crystal	symmetry	system	functional	result	experiment
ordered In0.25Ga0.75P0.5As0.5	R3m	-	HSE	unit cell dimension a 4.010 Å; cell length c 39.56 Å; crystallographic density Dx 4.845 g/cm^3; average distance from each atom to its closest neighbor 2.435 Å; minimum distance from P to its nearest neighbors 2.370 Å; longest P bond length in the first coordination shell 2.549 Å	-
Mg2PN3	Cmc21	+2% biaxial strain in the (100) plane	r²SCAN	unit cell dimension a 9.603 Å; unit-cell edge length b 5.766 Å; cell length c 4.802 Å; crystallographic density Dx 3.038 g/cm^3; average distance from each atom to its closest neighbor 1.784 Å; minimum distance from Mg to its nearest neighbors 2.069 Å	Mg2PN3 (Cmc21): a = 9.759, b = 5.635, c = 4.743 Å (diffraction, on the paper's own axes)
cubic boron arsenide	F-43m	-	HSE	unit cell dimension a 4.772 Å; crystallographic density Dx 5.242 g/cm^3; average distance from each atom to its closest neighbor 2.066 Å; minimum distance from As to its nearest neighbors 2.066 Å; longest As bond length in the first coordination shell 2.066 Å	a = 4.777 Å (cubic, 298 K), density 5.22 g/cm³ (zincblende, 300 K)
YHOSe	P21/m	-4.5% isotropic strain within the (001) plane	HSE	unit cell dimension a 5.442 Å; unit-cell edge length b 3.819 Å; cell length c 6.609 Å; crystallographic density Dx 4.820 g/cm^3; average distance from each atom to its closest neighbor 1.748 Å; minimum distance from Se to its nearest neighbors 2.739 Å	-